crystal & symmetry & system & functional & remark & calculated minimum direct band gap [eV] & expt. \\
\hline
Cs$_3$Sb$_2$Br$_9$ & P$\bar{3}$m1 & - & revPBE & - & 2.27 & optical gap 2.3 eV (powder) \\
enargite-type Cu$_3$PS$_4$ & - & at the r2SCAN geometry & CAM-B3LYP & - & 5.19 & - \\
NbYbSr$_2$O$_6$ & P2$_1$/c & - & HSE06+D3 & - & 4.96 & - \\
antimonselite (Sb$_2$Se$_3$) & - & cell and ions relaxed in r2SCAN+rVV10 & G0W0@r2SCAN & - & 1.50 & smallest direct gap 1.17 eV (orthorhombic, 298 K) \\
wurtzite-derived Zn$_2$PN$_3$ & - & - & AM05 & - & 3.44 & - \\
pyrite-type NiS$_2$ & - & at the r2SCAN geometry & r2SCAN0 & - & 4.03 & - \\
β-K3AlF6 & I4/m & - & LAK & - & 7.47 & - \\
Cs2ZnGe3S8 & P21/c & - & r2SCAN0 & it relaxed far from the starting structure & 4.34 & - \\
europium zinc phosphide (EuZn$_{2}$P$_{2}$) & P$\bar{3}$m1 & - & B3LYP & - & 1.53 & - \\
rock-salt CaTe & Fm-3m & - & HSE06, corrected for spin-orbit coupling & - & 3.29 & - \\
half-Heusler PtYSb & - & - & r2SCAN+D3 & - & 0.58 & band gap 0.16 eV (high-temperature resistivity) \\
demicheleite-(Br) (BiSBr) & - & - & r2SCANh & - & 2.91 & BiSBr (Pnma): smallest direct gap 1.97 eV (nanostructure, diffuse reflectance) \\
antifluorite PbMg$_2$ & - & at the r2SCAN geometry & QSGW & - & 0.72 & - \\
Ag$_8$GeS$_6$ & Pna2$_1$ & at the r2SCAN geometry & r2SCAN0 & - & 2.47 & band gap 1.39 eV (single crystal, photocurrent quantum yield spectra) \\
Sn$_2$P$_2$Se$_6$ & P2$_1$/c & - & HSE06+D3 & - & 1.72 & band gap 1.73 eV (single crystal) \\
NaCl-type LiBr & - & - & revPBE+D3 & - & 5.52 & band gap 7.6 eV (rock salt, mostly low-temperature values) \\
ZnNd$_2$BaO$_5$ & I4/mcm & - & PBE+D3 & 4f levels left out & 3.24 & - \\
Nb$_2$Cs$_3$AsSe$_{11}$ & Cc & - & HSE & - & 2.10 & - \\
Co2SiO4 & Pnma & - & GGA-PBE & - & 0.22 & - \\
Cs2HgSn3Se8 & P212121 & - & HSE & - & 2.19 & band gap 1.96 eV (orthorhombic) \\
sodium bromate & P2$_1$3, #198 & - & HSE06+D3 & - & 6.53 & - \\
WCaSr$_2$O$_6$ & P2$_1$/c & at the r2SCAN geometry & G0W0@r2SCAN, plus r2SCAN's shift by spin-orbit coupling & - & 5.23 & optical gap 3.6 eV (at room temperature, from the onset of optical absorption) \\
Nowotny–Juza ZnLiN & - & at the r2SCAN geometry & r2SCAN0 & - & 2.83 & band gap 1.91 eV (at an unstated temperature) \\
beta-RuP$_4$ & P$\bar{1}$ & at the r2SCAN geometry & PBE0 & - & 2.80 & band gap 0.64 eV (h, triclinic, powder, 400 to 550 K, thermal gap, twice the resistivity activation energy, resistivity vs temperature) \\
In$_6$S$_7$ & P2$_1$/m & - & r2SCAN0 & - & 1.66 & band gap 0.64 eV (single crystal, electrical conductivity and Hall coefficient against temperature) \\
Ba$_3$GeS$_5$ & Pnma & cell and ions relaxed in r2SCAN+rVV10 & HISS & - & 3.72 & band gap 3.0 eV (orthorhombic, single crystal) \\
TaTl$_3$S$_4$ & I$\bar{4}$3m & cell and ions relaxed in r2SCAN+rVV10 & G0W0@r2SCAN & - & 3.71 & band gap 2.7 eV (optical absorption edge) \\
K2Mg(CO3)2 & R-3m & - & PBE+D3 & - & 4.13 & - \\
InPS$_4$ & I$\bar{4}$ & - & HSEsol & - & 3.63 & band gap 3.44 eV \\
In$_2$La$_2$BaS$_7$ & Pbam & at the r2SCAN geometry & evGW0 & - & 2.79 & - \\
corundum-type Ti2O3 & R-3c & - & PBE0 & - & 2.63 & - \\
SbSBr & Pnma & on the r2SCAN+rVV10 structure & mTASK & - & 2.85 & optical gap 2.2 eV (approximate, light absorption) \\